| crystal | symmetry | system | theory | remark | result | experimental value |
|---|---|---|---|---|---|---|
| Y2Sc4GaN7 | R3m | - | PET-OMat-S (machine-learned potential) | - | elastic constant C44 86.92 GPa; Poisson's ratio (Hill average) 0.273; longitudinal speed of sound in a polycrystal 7.763 km/s; transverse speed of sound in a polycrystal 4.338 km/s; elastic Debye temperature 625.0 K | - |
| ordered RbTa0.5Nb0.5O3 | #123 | - | MACE-MPA-0 (machine-learned potential) | - | elastic constant C44 102.2 GPa; Poisson's ratio (Hill average) 0.227; longitudinal speed of sound in a polycrystal 6.969 km/s; transverse speed of sound in a polycrystal 4.143 km/s; elastic Debye temperature 571.3 K | - |
| C2HfSi | #156 | - | SevenNet-l3i5 (machine-learned potential) | - | elastic constant C44 7.16 GPa; Poisson's ratio (Hill average) 0.393 | - |
| Hf2Zr2TiSe10 | R-3m | - | SevenNet-l3i5 (machine-learned potential) | doubtful: it relaxed to a cell whose proportions differ from the given one's by over 8% | elastic constant C44 18.42 GPa | - |
| Co2Fe3Ni7 | #115 | - | MEAM (force field) | - | elastic constant C44 107.8 GPa; Poisson's ratio (Hill average) 0.296; longitudinal speed of sound in a polycrystal 6.056 km/s; transverse speed of sound in a polycrystal 3.258 km/s; elastic Debye temperature 483.3 K | - |
| Al2As6GaIn3 | #156 | - | PET-OMAD-S (machine-learned potential) | - | elastic constant C44 25.14 GPa; Poisson's ratio (Hill average) 0.290; Vickers hardness (empirical estimate) 4.354 GPa; longitudinal speed of sound in a polycrystal 4.428 km/s; transverse speed of sound in a polycrystal 2.406 km/s; elastic Debye temperature 271.5 K | - |
| rocksalt HfN | #225 | - | SCAN | - | elastic constant C44 122.1 GPa; Poisson's ratio (Hill average) 0.262; longitudinal speed of sound in a polycrystal 6.039 km/s; transverse speed of sound in a polycrystal 3.431 km/s; elastic Debye temperature 505.3 K | C44 150 GPa (295 K, neutron scattering), Poisson's ratio 0.28 (sound velocity), Debye temperature 421 K (B1, calorimetric, computed per mole of metal atoms only, low-temperature specific heat) |
| InGaS2 | P63mc | - | PET-MAD-S 1.6+D3(BJ) (machine-learned potential) | - | elastic constant C44 11.01 GPa; Poisson's ratio (Hill average) 0.262 | - |
| Co2RhTa | #123 | - | PET-OMat-S (machine-learned potential) | - | elastic constant C44 178.9 GPa; Poisson's ratio (Hill average) 0.264; longitudinal speed of sound in a polycrystal 5.715 km/s; transverse speed of sound in a polycrystal 3.238 km/s; elastic Debye temperature 456.0 K | - |
| ordered W0.5Mo0.5Ru3 | #187 | - | MACE-MPA-0 (machine-learned potential) | - | elastic constant C44 138.4 GPa | - |
| alpha-cristobalite O2Si | #92 | - | AM05 | - | elastic constant C44 74.09 GPa | C44 67.2 GPa (Brillouin scattering) |
| Al3FePt4 | #156 | - | MACE-MPA-0 (machine-learned potential) | - | elastic constant C44 54.01 GPa | - |
| Cd2Hf | #194 | - | SevenNet-l3i5 (machine-learned potential) | - | elastic constant C44 14.20 GPa | - |
| Ba2O6SnZr | #123 | - | rigid-ion Morse (force field) | - | elastic constant C44 89.48 GPa; Poisson's ratio (Hill average) 0.252; longitudinal speed of sound in a polycrystal 6.692 km/s; transverse speed of sound in a polycrystal 3.851 km/s; elastic Debye temperature 523.0 K | - |
| C3Nb3SiTi | #156 | - | MACE-MPA-0 (machine-learned potential) | - | elastic constant C44 144.9 GPa; Poisson's ratio (Hill average) 0.273; longitudinal speed of sound in a polycrystal 7.660 km/s; transverse speed of sound in a polycrystal 4.280 km/s; elastic Debye temperature 612.8 K | - |
| ordered Ta0.5Nb0.5N | #164 | - | MACE-MPA-0 (machine-learned potential) | - | elastic constant C44 157.9 GPa; Poisson's ratio (Hill average) 0.280; longitudinal speed of sound in a polycrystal 7.068 km/s; transverse speed of sound in a polycrystal 3.910 km/s; elastic Debye temperature 586.3 K | - |
| Ag4Cl3F | #123 | - | SevenNet-0 (machine-learned potential) | - | elastic constant C44 2.98 GPa; Poisson's ratio (Hill average) 0.442; longitudinal speed of sound in a polycrystal 2.678 km/s; transverse speed of sound in a polycrystal 0.865 km/s; elastic Debye temperature 106.4 K | - |
| BaCaRu2O6 | P4/mmm | - | SevenNet-l3i5 (machine-learned potential) | - | elastic constant C44 50.82 GPa; Poisson's ratio (Hill average) 0.347; longitudinal speed of sound in a polycrystal 6.041 km/s; transverse speed of sound in a polycrystal 2.924 km/s; elastic Debye temperature 419.1 K | - |
| Al2CoTa | #139 | - | PET-OMat-S (machine-learned potential) | not the ground state | elastic constant C44 51.52 GPa; Poisson's ratio (Hill average) 0.381 | - |
| N8Si5Zr | #166 | - | SevenNet-l3i5+D3(BJ) (machine-learned potential) | - | elastic constant C44 164.7 GPa; Poisson's ratio (Hill average) 0.237; longitudinal speed of sound in a polycrystal 10.60 km/s; transverse speed of sound in a polycrystal 6.221 km/s; elastic Debye temperature 981.4 K | - |
| rocksalt CNb | - | - | DFT (PBE) | - | elastic constant C44 176.7 GPa; Poisson's ratio (Hill average) 0.217; longitudinal speed of sound in a polycrystal 8.690 km/s; transverse speed of sound in a polycrystal 5.227 km/s; elastic Debye temperature 768.7 K | C44 150 GPa (rock salt, single crystal), Poisson's ratio 0.22 (298 K), Debye temperature 790 K (calorimetric, T³ term of the low-temperature heat capacity) |
| Ge3Hf3N8 | #166 | - | PET-OMAD-S (machine-learned potential) | - | elastic constant C44 101.2 GPa; Poisson's ratio (Hill average) 0.260; longitudinal speed of sound in a polycrystal 6.554 km/s; transverse speed of sound in a polycrystal 3.732 km/s; elastic Debye temperature 545.6 K | - |
| MnPtTe2 | P-3m1 | - | PET-OMat-S (machine-learned potential) | - | elastic constant C44 13.93 GPa; Poisson's ratio (Hill average) 0.416; longitudinal speed of sound in a polycrystal 3.240 km/s; transverse speed of sound in a polycrystal 1.228 km/s; elastic Debye temperature 147.5 K | - |
| Br2Li4SrTe2 | #123 | - | SevenNet-0+D3(BJ) (machine-learned potential) | - | elastic constant C44 5.75 GPa | - |
| Ti2WAl9 | P4/mmm | - | EAM (force field) | - | elastic constant C44 35.31 GPa | - |
| In4PSb3 | P-4m2 | - | PET-MAD-S 1.6 (machine-learned potential) | - | elastic constant C44 30.45 GPa; Poisson's ratio (Hill average) 0.294; Vickers hardness (empirical estimate) 3.436 GPa; longitudinal speed of sound in a polycrystal 3.772 km/s; transverse speed of sound in a polycrystal 2.038 km/s; elastic Debye temperature 212.4 K | - |
| In2GaAlO6 | R3 | - | SevenNet-0+D3(BJ) (machine-learned potential) | - | elastic constant C44 66.03 GPa; Poisson's ratio (Hill average) 0.325; longitudinal speed of sound in a polycrystal 6.596 km/s; transverse speed of sound in a polycrystal 3.360 km/s; elastic Debye temperature 503.5 K | - |
| Pt | Fm-3m | - | DFT (PBEsol) | - | elastic constant C44 77.01 GPa; Poisson's ratio (Hill average) 0.394; longitudinal speed of sound in a polycrystal 4.153 km/s; transverse speed of sound in a polycrystal 1.735 km/s; elastic Debye temperature 236.7 K | C44 76 GPa (fcc), Poisson's ratio 0.39 (298 K, annealed), longitudinal speed of sound 4.15 km/s, transverse speed of sound 1730 m/s (293 K), Debye temperature 240 K (fcc) |
| ScGaAl2O6 | R3 | - | SevenNet-l3i5 (machine-learned potential) | - | elastic constant C44 94.11 GPa; Poisson's ratio (Hill average) 0.285; longitudinal speed of sound in a polycrystal 8.593 km/s; transverse speed of sound in a polycrystal 4.711 km/s; elastic Debye temperature 732.3 K | - |
| Hg6SSe5 | #156 | with the lattice vectors of Cd6SSe5 | DFT (PBEsol) | doubtful | elastic constant C44 10.82 GPa; Poisson's ratio (Hill average) 0.406; longitudinal speed of sound in a polycrystal 3.027 km/s; transverse speed of sound in a polycrystal 1.201 km/s; elastic Debye temperature 134.2 K | - |
| ordered In0.5GaAl0.5O3 | #146 | - | SevenNet-0 (machine-learned potential) | - | elastic constant C44 65.34 GPa; Poisson's ratio (Hill average) 0.319; longitudinal speed of sound in a polycrystal 6.889 km/s; transverse speed of sound in a polycrystal 3.550 km/s; elastic Debye temperature 542.1 K | - |
| Sn2CGe | P-4m2 | - | PET-OMat-S (machine-learned potential) | - | elastic constant C44 41.35 GPa; Poisson's ratio (Hill average) 0.296; Vickers hardness (empirical estimate) 4.675 GPa; longitudinal speed of sound in a polycrystal 4.255 km/s; transverse speed of sound in a polycrystal 2.290 km/s; elastic Debye temperature 269.0 K | - |